{"formula": "Mo₂WS₅Te", "sg": "P3m1", "case": "-0.5% equibiaxial strain in (0001)", "xc": "HISS+SOC", "computed E_gap [eV]": 0.34}
{"formula": "ordered Nb₀.₅Ta₀.₅Al₃", "sg": "P4/mmm", "xc": "DFT-PBEsol", "remark": "doubtful", "phonon contribution to the basal-plane electrical resistivity at 300 K [uOhm cm]": 27.39, "phonon-limited resistivity along the c axis at 300 K [uOhm cm]": 22.64, "electron-phonon coupling constant λ": 0.099, "electronic mean free path at T = 300 K [nm]": 32.42}
{"formula": "ordered Sn₀.₇₅Ge₀.₂₅O₂", "sg": "P4̄m2", "case": "at 2.5 GPa", "xc": "DFT-HSE06", "volume per atom [Å³ per atom]": 12.6}
{"formula": "L11 CuPt", "sg": "R3̄m", "xc": "DFT-r2SCAN", "E_f [eV atom⁻¹]": -0.18}
{"formula": "ZrTi₂C₃", "sg": "Immm", "case": "at the lattice parameters of Ti₂VC₃", "xc": "DFT-HSE06", "density of states within about 0.2 eV of the Fermi energy [states/eV per atom]": 0.094}
{"formula": "CuMo₂Ti₃", "sg": "P4/mmm", "xc": "DFT-HSE06", "volume per atom [Å³ per atom]": 15.4}
{"formula": "MnFeCaP₂", "sg": "I4̄m2", "xc": "RPA@PBEsol", "remark": "doubtful: it includes the strain energy of another functional's geometry", "E_f [eV atom⁻¹]": -0.73}
{"formula": "MnBa₂TeO₆", "sg": "Fm3̄m", "case": "+1.5% biaxial strain in (001), no Poisson relaxation", "xc": "DFT-PBEsol", "remark": "not the ground state", "total magnetic moment per atom [μB/atom]": 0.50}
{"formula": "strontium metasilicate", "sg": "P2₁2₁2₁", "xc": "DFT-PBEsol", "remark": "without LO-TO splitting", "maximum zone-center phonon frequency (no LO-TO splitting) [cm⁻¹]": 1023}
{"formula": "AgSrBa₂", "sg": "P4mm", "xc": "PBEsol+D3(BJ)+SOC", "density of states within about 0.2 eV of the Fermi energy [states/eV per atom]": 0.993, "Fermi-surface average of vF [10⁵ m/s]": 3.047}
{"formula": "AgMgCl₃", "sg": "R3̄", "case": "+1.5% equibiaxial strain in (0001)", "xc": "DFT-PBEsol", "computed E_gap [eV]": 2.93}
{"formula": "θ-tantalum nitride", "sg": "P6̄m2", "case": "+1.5% equibiaxial strain in (101̄0)", "xc": "DFT-PBEsol", "volume per atom [Å³ per atom]": 10.9, "experimental value": "unstrained TaN (P-6m2): volume = 10.78 Å³/atom (diffraction)"}
{"formula": "CdZn2Se2Te", "sg": "P3m1", "xc": "PET-OMAD-S (machine-learned potential)", "E_f [eV atom⁻¹]": -0.50}
{"formula": "NiRhSc₂", "sg": "P4/mmm", "case": "at the lattice parameters of Sc₂RhPd", "xc": "DFT-HSE06", "remark": "without LO-TO splitting", "maximum zone-center phonon frequency (no LO-TO splitting) [cm⁻¹]": 292}
{"formula": "ZnAgZr₄", "sg": "P4/mmm", "case": "at the lattice parameters of Ti₄AgZn", "xc": "DFT-HSE06", "density of states within about 0.2 eV of the Fermi energy [states/eV per atom]": 0.569}
{"formula": "Cd₂ZnO₃", "sg": "Cc", "xc": "DFT-r2SCAN", "E_f [eV atom⁻¹]": -1.31}
{"formula": "SbSO", "sg": "I4/mmm", "xc": "DFT-PBEsol", "volume per atom [Å³ per atom]": 17.1}
{"formula": "AgAlF6", "sg": "R-3", "xc": "DFT-r2SCAN", "remark": "doubtful: the cells may be in different spin or electronic states, so their differences needn't come from the stated change; without LO-TO splitting", "maximum zone-center phonon frequency (no LO-TO splitting) [cm⁻¹]": 572}
{"formula": "L10 CoPt", "sg": "P4/mmm", "xc": "optB86b-vdW", "volume per atom [Å³ per atom]": 13.2, "experimental value": "volume = 13.34 Å³/atom (diffraction)"}
{"formula": "Zn₄AuZr", "sg": "P6/mmm", "xc": "SCAN+rVV10", "computed E_gap [eV]": 0.00}
{"formula": "Pb2H2O2ClBr", "sg": "P3m1", "xc": "DFT (LDA)", "computed E_gap [eV]": 2.80}
{"formula": "SnGa₂ZnAs₄", "sg": "I4̄2m", "xc": "DFT-r2SCAN", "frequency of the lowest Γ-point optical mode (negative values denote imaginary frequencies) [cm⁻¹]": 73.44, "lattice thermal conductivity (κxx + κyy + κzz)/3 at 300 K [W/m-K]": 21.88, "κph ∥ c at 300 K [W/m-K]": 21.83, "average κL at 300 K (isotopically pure) [W/m-K]": 22.49}
{"formula": "Al₃Li₂NiY₃", "sg": "P6̄2m", "xc": "DFT-r2SCAN", "total magnetic moment per atom [μB/atom]": 0.25}
{"formula": "LaAuO₂", "sg": "R3̄m", "case": "at the lattice parameters of AgLaO₂", "xc": "DFT-HSE06", "frequency of the lowest Γ-point optical mode (negative values denote imaginary frequencies) [cm⁻¹]": 85.02}
{"formula": "Na2CdGeS4", "sg": "I-4", "xc": "DFT-r2SCAN", "electron effective mass m* [m₀]": 0.33}
{"formula": "BaPt2As", "sg": "I-42d", "case": "-3% uniaxial strain along [110]", "xc": "DFT-r2SCAN", "volume per atom [Å³ per atom]": 27.5}
{"formula": "ZnSnMg₂O₄", "sg": "Pmm2", "xc": "RS-DDH", "computed E_gap [eV]": 2.07}
{"formula": "Au3NbTe4", "sg": "P-43m", "case": "-1% biaxial strain in the (110) plane", "xc": "DFT-r2SCAN", "remark": "without LO-TO splitting", "maximum zone-center phonon frequency (no LO-TO splitting) [cm⁻¹]": 227}
{"formula": "BiSnInAu₃", "sg": "R3", "case": "under +5.4% shear between [112̄0] and [11̄00]", "xc": "TM", "density of states within about 0.2 eV of the Fermi energy [states/eV per atom]": 0.418}
{"formula": "V₄As₂CN", "sg": "P3̄m1", "xc": "PBEsol+DMFT", "computed E_gap [eV]": 0.00}
{"formula": "Sc4Au4SnGe3", "sg": "P-43m", "xc": "DFT-HSE06", "computed E_gap [eV]": 0.47}
{"formula": "TaRu4Al3", "sg": "P4/mmm", "xc": "HISS", "density of states within about 0.2 eV of the Fermi energy [states/eV per atom]": 0.239}